Q: What does a Pourbaix diagram (r2SCAN, with tabulated energies of ions and oxides) give for orthorhombic CoSe2 (space group Pnnm)?
A: The max. dissolved or volatilized atom fraction (O and H not counted, pH 0, E = −0.2 to 0.2 V) is 100 %, the PBR based on oxygen-containing solid products at the largest decomposition driving force (pH 0, −0.2 to 0.2 V) is 0.00 and the maximum aqueous decomposition free energy ΔG_pbx between −0.2 and 0.2 V at pH 0 is 0.22 eV/atom.

Q: What does a Pourbaix diagram (r2SCAN, with tabulated energies of ions and oxides) give for fluorite-type CoSi2 (space group Fm-3m)?
A: The max. dissolved or volatilized atom fraction (O and H not counted, pH 0, E = −0.2 to 0.2 V) is 100 %, the PBR based on oxygen-containing solid products at the largest decomposition driving force (pH 0, −0.2 to 0.2 V) is 0.00 and the maximum aqueous decomposition free energy ΔG_pbx between −0.2 and 0.2 V at pH 0 is 3.29 eV/atom.

Q: What does a Pourbaix diagram (r2SCAN, with tabulated energies of ions and oxides) give for pyrite-type CoTe₂?
A: The max. dissolved or volatilized atom fraction (O and H not counted, pH 0, E = −0.2 to 0.2 V) is 33 %, the PBR based on oxygen-containing solid products at the largest decomposition driving force (pH 0, −0.2 to 0.2 V) is 0.00 and the maximum aqueous decomposition free energy ΔG_pbx between −0.2 and 0.2 V at pH 0 is 0.32 eV/atom.